HSE06@PBE gives rhombohedral magnesium oxide MgO₂ (R3̄m) a computed band gap of 4.7 eV. Experiment gives MgO2 (Pa-3) an optical gap of 4.41 eV (nanostructure, UV-Vis absorption).

SevenNet-l3i5 (machine-learned potential) predicts that KNa2Cl3 (Immm) has a formation energy of -1.9 eV per atom.

MACE-MPA-0 (machine-learned potential) gives PtCo3SiS2 (R-3m) a formation energy of -0.1 eV per atom.

rSCAN gives HfTi3O8 (C2/m) (+3.6% biaxial strain in the (001) plane) a computed smallest direct gap of 2.173 eV.

PBE+D3(BJ) gives trigonal HfSSe (P3m1) (P3m1 ordering, 50% unlike pairs) a computed band gap of 0.5 eV.

LDA gives C15 Mn₂Zr (alternating spin-up and spin-down (001) planes) a magnetic moment of 0.0 μB per atom.

HSE06@PBE predicts that orthorhombic GaB₅N₃P₃ (Amm2) has a computed band gap of 1.1 eV.

HSE06 predicts that Ga4PAsSb2 (P1) (Cm order with 46% unlike pairs) has a computed band gap of 0.0 eV.